Calculated properties

| formula | symmetry | case | functional | remark | volume [Å³/atom] | experiment |
|---|---|---|---|---|---|---|
| Nb$_2$Ta | #227 | - | WC | - | 18.2 | - |
| LaO$_3$Sc | #156 | - | LDA | - | 13.1 | LaO3Sc (Pnma): volume 13.31 Å³/atom (diffraction) |
| SrCaPb2Te4 | Imma | Imma order with 46% unlike pairs | HSE06 | - | 35.1 | - |
| C$_2$GeSiSn$_4$ | #6 | - | r2SCAN | - | 22.5 | - |
| Pt$_2$SbY | #194 | - | PBEsol | - | 19.8 | - |
| In2Ga5PSb6 | R3m | - | PBEsol | - | 29.0 | - |
| NaAgI6 | P-1 | - | r²SCAN+SOC | - | 45.0 | - |
| Bi$_2$CdSn | #225 | pressurized to 3 GPa | PBEsol | - | 26.2 | - |
| InAlSbAs | Pmm2 | - | PBEsol | - | 28.5 | - |
| PdNi7Si8 | Cm | - | PET-OMat-S (machine-learned potential) | - | 12.5 | - |
| C$_{14}$H$_8$Hg$_2$I$_4$S$_6$ | #2 | +1.5% (001) biaxial strain | PET-OMat-S+D3(BJ) (machine-learned potential) | - | 18.0 | unstrained C14H8Hg2I4S6 (P-1): volume 17.91 Å³/atom (100 K, diffraction) |
| alpha-CF$_4$ | #15 | pressurized to 1.5 GPa | r²SCAN+D3(BJ) | - | 10.8 | CF4 (C2/c) at ambient pressure: volume 13.32 Å³/atom (diffraction) |
| 1T-PtS$_2$ | #164 | - | vdW-DF-cx | - | 17.5 | volume 18.26 Å³/atom (diffraction) |
| SnTiSSe3 | Pm | - | BEEF-vdW | - | 26.7 | - |
| Ba2BiH | P4/nmm | - | HSE06 | - | 33.2 | - |
| Mn2Zr2CSn2 | I4/mmm | - | r2SCAN | doubtful | 18.1 | - |
| Ga$_2$MnO$_8$Sb | #65 | pressurized to 10 GPa | PBEsol | - | 9.7 | - |
| STeW | #10 | - | LDA | - | 20.1 | - |
| GaIn$_4$PSb$_4$ | #160 | - | HSE06 | - | 32.1 | - |
| Al$_3$Nb$_4$ | #191 | - | mBEEF | - | 16.5 | - |
| TiTa2NiAl8 | Pmm2 | - | PBEsol | - | 15.1 | - |
| AgPt$_5$ | #123 | +0.8% (100) biaxial strain | PBEsol | - | 15.4 | - |
| Ba$_3$Ga$_4$Pb$_2$ | #12 | - | PBEsol | - | 30.9 | - |
| Cd2GeSe4 | I-4 | - | MACE-MPA-0 (machine-learned potential) | - | 28.4 | - |